Calculated properties

1. In2Zn4AsPN8 [Pm]: DFT-r2SCAN (remark: doubtful: it includes the strain energy of another functional's geometry) E_form -0.27 eV/atom
2. triclinic CaSi2O5: DFT (LDA) (remark: doubtful: it includes the strain energy of another functional's geometry) E_form -3.31 eV/atom [expt.: formation enthalpy -2483 kJ/mol, or -3.217 eV per atom (by high-temperature oxide melt calorimetry)]
3. TaMo5Pt10 [Immm]: DFT-r2SCAN E_form -0.26 eV/atom
4. Rh7In3 [C2/m]: PET-OMat-S (machine-learned potential) E_form -0.16 eV/atom
5. TiNbPdZn [P4mm]: PET-OMAD-S (machine-learned potential) E_form -0.31 eV/atom
6. Cr5Ba5O14 [P-3m1]: WC (remark: not the ground state; doubtful: it includes the strain energy of another functional's geometry) E_form -2.44 eV/atom
7. ZnCa2NAs [P21/m]: WC (remark: doubtful: it includes the strain energy of another functional's geometry) E_form -1.06 eV/atom
8. In2Sc6O [Fm-3m]: WC (remark: doubtful: it includes the strain energy of another functional's geometry) E_form -1.05 eV/atom
9. GaAl3InBP6 [Cm]: MACE-MPA-0 (machine-learned potential) E_form -0.32 eV/atom
10. Pt5Rh4 [I4/mmm]: DFT (LDA) E_form -0.01 eV/atom
11. Mo2SeTe3 [C2/m], atomically thin sheet, 1 layer thick: rev-vdW-DF2 E_form -0.27 eV/atom
12. InKBr3 [R3]: r2SCAN+D3(BJ) E_form -1.52 eV/atom